DFT results

Within MACE-MPA-0 (machine-learned potential), tetragonal PtNiSi (space group P4/nmm, tetragonal) is found to have a volume per atom of 12.9 Å^3/atom.

Within DFT-HSE06, tetragonal Cu8Ni4InSn3 (space group I4mm, tetragonal) (remark: doubtful: it relaxed to a cell whose proportions differ from the given one's by over 8%) is found to have a volume per atom of 13.7 Å^3/atom.

monoclinic TiSn2TaSe5S3 (space group Pm, monoclinic) was studied in r2SCAN+D3(BJ), where its volume per atom equals 23.8 Å^3/atom.

orthorhombic CoNiSnSb (space group Pmma, orthorhombic) was studied in SevenNet-0 (machine-learned potential), where its volume per atom equals 17.3 Å^3/atom.

Within DFT-PBEsol, monoclinic HfLi2Au2Hg (space group Cm, monoclinic) is found to have a volume per atom of 17.3 Å^3/atom.

monoclinic As2OSe2 (space group C2/m, monoclinic) was studied in r2SCAN+D3(BJ), where its volume per atom equals 20.8 Å^3/atom.

Ca2Bi2O4IBr (space group Pm) was studied in MACE-MPA-0+D3(BJ) (machine-learned potential), where its volume per atom equals 20.7 Å^3/atom.

Within EAM (force field), rhombohedral Ni3AgAl4 (space group R3m, rhombohedral) is found to have a volume per atom of 14.8 Å^3/atom.

tetragonal TaMo3W2Al2 (space group I4mm, tetragonal) was studied in DFT-r2SCAN, where its volume per atom equals 15.8 Å^3/atom.

tetragonal Ta3MoW2Al2 (space group I4mm, tetragonal) was studied in optB88-vdW, where its volume per atom equals 16.7 Å^3/atom.

Within DFT-PBEsol, orthorhombic TiV3O8 (space group Immm, orthorhombic) is found to have a volume per atom of 9.8 Å^3/atom.

Within DFT-PBEsol, tetragonal BaLaZrTiN5 (space group I4/mmm, tetragonal) is found to have a volume per atom of 14.9 Å^3/atom.

Hg3ZnTe4 (space group Pc) was studied in DFT (LDA), where its volume per atom equals 31.1 Å^3/atom.

monoclinic Zr3TaPt2Ge4 (space group Cm, monoclinic) was studied in SevenNet-0 (machine-learned potential), where its volume per atom equals 18.1 Å^3/atom.

anticotunnite lithium oxide was studied in rigid-ion Morse (force field), where its volume per atom equals 7.8 Å^3/atom. Experimentally, Li2O (Fm-3m) has a volume of 8.18 Å³/atom (diffraction).

trigonal LiRaFeF6 (space group P312, trigonal) was studied in DFT-HSE06, where its volume per atom equals 15.6 Å^3/atom.

Within MACE-MPA-0 (machine-learned potential), tetragonal Hf3Se (space group I-4, tetragonal) is found to have a volume per atom of 20.2 Å^3/atom.

Within rVV10, trigonal Nb4SeS7 (space group P3m1, trigonal) is found to have a volume per atom of 20.3 Å^3/atom.

monoclinic Ca2Hg2Zn3S7 (space group Cm, monoclinic) was studied in DFT-PBEsol, where its volume per atom equals 23.7 Å^3/atom.

WPt3CuAg (space group I4/mmm) was studied in EAM (force field), where its volume per atom equals 14.9 Å^3/atom.

Within DFT-r2SCAN, monoclinic Na2GaF5 (space group C2/m, monoclinic) is found to have a volume per atom of 12.9 Å^3/atom.

tetragonal CaMgLa4Zn6 (space group I4/mmm, tetragonal) was studied in DFT-PBEsol, where its volume per atom equals 23.6 Å^3/atom.

Within DFT-HSE06, pyrochlore yttrium iridate is found to have a volume per atom of 11.8 Å^3/atom.

orthorhombic AuAg5Zn6 (space group Cmmm, orthorhombic) was studied in DFT-PBEsol, where its volume per atom equals 15.2 Å^3/atom.